r²SCAN, of the electrons alone gives Sr2IrNbO6 (space group I4/m) a birefringence magnitude of 0.032 and an optical refractive index of 2.574.
HSE06 gives MgGa2Se2S2 (space group R-3m) a calculated Eg of 1.03 eV.
PBEsol gives ScTiN (space group R-3m) a formation energy of -1.38 eV per atom.
r2SCAN predicts that GeOsS (space group Pmn2_1) has a formation energy of -0.30 eV per atom.
r2SCAN gives Li4MgInSn4 (space group P4/mmm) an atomic volume of 21.2 Å³ per atom.
Experimentally, LiIO3 (P63) has a band gap of 4.37 eV (room-temperature experimental gap). HSE06 gives LiIO3 (lithium iodate) (space group P6_3) a calculated smallest direct gap of 5.34 eV and a calculated band gap including spin-orbit coupling of 5.20 eV.
As measured, TeI (C2/m) has a volume of 37.97 Å³/atom (diffraction). r²SCAN+D4 predicts that TeI (tellurium monoiodide) (space group C2/m) has an atomic volume of 41.2 Å³ per atom.
In experiments on ScAg (Pm-3m), the volume is 19.86 Å³/atom (diffraction). r²SCAN+rVV10 predicts that B2 ScAg (space group Pm-3m) has an atomic volume of 19.7 Å³ per atom.